With r2SCAN+U, we obtain for Ni$_{6}$LiCsSb$_{2}$O$_{12}$ (space group #12) an incompressibility of 76 GPa.
Calculations on Pt$_{3}$Ru$_{2}$V$_{4}$ (space group #139) with r²SCAN yield an incompressibility of 241 GPa.
With r2SCAN+U, we obtain for Ag2MoO4 (space group Fd-3m) an incompressibility of 84 GPa.
Calculations on Th$_{2}$SiO$_{6}$ (space group #15) with r²SCAN yield an incompressibility of 183 GPa.
Calculations on In$_{3}$Pt$_{4}$Zr$_{4}$Te (space group #215) with r²SCAN yield an incompressibility of 136 GPa.
With LDA, we obtain for ScGe2 (space group Cmcm) an incompressibility of 96 GPa.
Calculations on tetraarsenic hexoxide (space group #63) with r2SCAN+rVV10 yield an incompressibility of 7 GPa. When As4O6 (P21/c) is measured, the bulk modulus is 21 GPa (synchrotron powder diffraction in helium to 30 GPa).
With r²SCAN, we obtain for In3(PO4)2 (space group I-43d) an incompressibility of 75 GPa.
With r²SCAN, we obtain for NiZr (space group #62) an incompressibility of 145 GPa.
With r²SCAN, we obtain for Ag$_{6}$BiO$_{11}$C (space group #9) an incompressibility of 122 GPa.
With r²SCAN, we obtain for W$_{6}$Ti$_{4}$O$_{25}$ (space group #63) an incompressibility of 89 GPa.
Calculations on Ag$_{4}$Hg$_{4}$V$_{3}$O$_{16}$As (space group #5) with r²SCAN yield an incompressibility of 61 GPa.
Calculations on SnBaTeO$_{6}$ (space group #149) with r²SCAN yield an incompressibility of 94 GPa.
With r²SCAN, we obtain for IrTiO$_{4}$ (space group #65) an incompressibility of 264 GPa.
With r²SCAN, we obtain for Pt$_{2}$Ag$_{2}$O$_{7}$ (space group #227) an incompressibility of 183 GPa.
With r²SCAN, we obtain for ZrHf$_{2}$Ge$_{2}$C$_{2}$ (space group #164) an incompressibility of 161 GPa.